Computed values

Compound, Symmetry, Functional, Volume [Å³/atom], observed
CsTl2(CO3)2, P-1, r2SCAN, 18.0, -
Ce2CaI6, C2/m, r2SCAN+rVV10, 40.4, -
Sc4Co3Ni, P4/mmm, r2SCAN, 15.6, -
SrSbS2F, P-1, r2SCAN+rVV10, 22.5, -
CrCaSiO5, C2/c, r2SCAN+U, 11.0, -
Pd2Ag5F12, P-1, r2SCAN, 14.7, -
C6H6O5S, P21/c, r2SCAN+rVV10, 10.3, "volume 10.99 Å³/atom (294 K, diffraction)"
La6PTe3S2, C2/m, r2SCAN+rVV10, 29.7, -
SrNa2I4, Imma, r2SCAN+rVV10, 41.8, -
Ir2USi2, P4/nmm, r2SCAN, 16.8, volume 16.25 Å³/atom (diffraction)
IrNi2Ta2, P4/mbm, r2SCAN, 14.0, -
NpTh2Ba3N6, C2/m, r2SCAN, 19.0, -
CsAtCl6, R-3m, r2SCAN+rVV10, 31.9, -
Ag2TeI4, I4/m, r2SCAN+rVV10, 35.0, -
PuIn3Br6, P21/c, r2SCAN+U, 36.6, -
Ir5W4Nb, P4/mmm, r2SCAN, 15.1, -
Li4RuIrO6, C2, r2SCAN, 8.9, -
Sn4AuCu3La2, P-4m2, r2SCAN, 22.2, -
FeMnTaGe, F-43m, r2SCAN, 12.7, -
CdBr2, R-3m, r2SCAN+rVV10, 28.7, -
La4O, Pm-3m, r2SCAN+rVV10, 27.6, -
OsCu2K2O6, R-3m, r2SCAN, 13.9, -
FeV2Si, Ama2, r2SCAN, 12.1, -
Ga2InCa, P4/mmm, r2SCAN, 21.8, -